{"compound": "ordered Cd₀.₅Zn₀.₅Se", "space_group": "P3m1", "method": "PBEsol", "remark": "without LO-TO splitting", "top zone-centre optical mode [cm⁻¹]": 209}
{"compound": "ordered PbHf₀.₅Ti₀.₅O₃", "space_group": "R3m", "method": "SevenNet-l3i5 (machine-learned potential)", "remark": "without LO-TO splitting", "top zone-centre optical mode [cm⁻¹]": 780}
{"compound": "TaWMo₂P₄", "space_group": "P3m1", "method": "PET-MAD-S 1.6 (machine-learned potential)", "remark": "doubtful: it relaxed to a cell whose proportions differ from the given one's by over 8%; without LO-TO splitting", "top zone-centre optical mode [cm⁻¹]": 511}
{"compound": "α-NiS", "space_group": "P6₃/mmc", "system": "[11-20], [1-100] shear strain component = +3.6%", "method": "PBE", "remark": "without LO-TO splitting", "top zone-centre optical mode [cm⁻¹]": 274, "lab value": "unstrained NiS (R3m): highest zone-centre phonon 370 cm⁻¹ (Raman)"}
{"compound": "MgSnN2", "space_group": "P3m1", "method": "PBE+D3(BJ)", "remark": "without LO-TO splitting", "top zone-centre optical mode [cm⁻¹]": 653}
{"compound": "CoRuAl", "space_group": "F-43m", "method": "SevenNet-l3i5 (machine-learned potential)", "remark": "without LO-TO splitting", "top zone-centre optical mode [cm⁻¹]": 342}
{"compound": "Zr₃Sn", "space_group": "Fm-3m", "system": "uniaxially strained by +1.5% along [111]", "method": "SevenNet-0 (machine-learned potential)", "remark": "without LO-TO splitting", "top zone-centre optical mode [cm⁻¹]": 145}
{"compound": "Co₂CCl₂", "space_group": "P-3m1", "method": "LDA", "remark": "without LO-TO splitting", "top zone-centre optical mode [cm⁻¹]": 563}
{"compound": "ScAlO₃", "space_group": "C2/c", "method": "PBE", "remark": "without LO-TO splitting", "top zone-centre optical mode [cm⁻¹]": 727}
{"compound": "Co₂Fe₃", "space_group": "C2/m", "method": "MACE-MPA-0 (machine-learned potential)", "remark": "without LO-TO splitting", "top zone-centre optical mode [cm⁻¹]": 279}
{"compound": "anatase TiO₂", "system": "(100)-plane biaxial strain: -3%", "method": "PBE", "remark": "without LO-TO splitting", "top zone-centre optical mode [cm⁻¹]": 672, "lab value": "unstrained TiO2 (anatase, I41/amd): highest zone-centre phonon 639 cm⁻¹ (powder, Raman)"}
{"compound": "MoSTe", "space_group": "R3m", "system": "-1.2% biaxial strain in the (0001) plane", "method": "PBE+D3(BJ)", "remark": "without LO-TO splitting", "top zone-centre optical mode [cm⁻¹]": 416}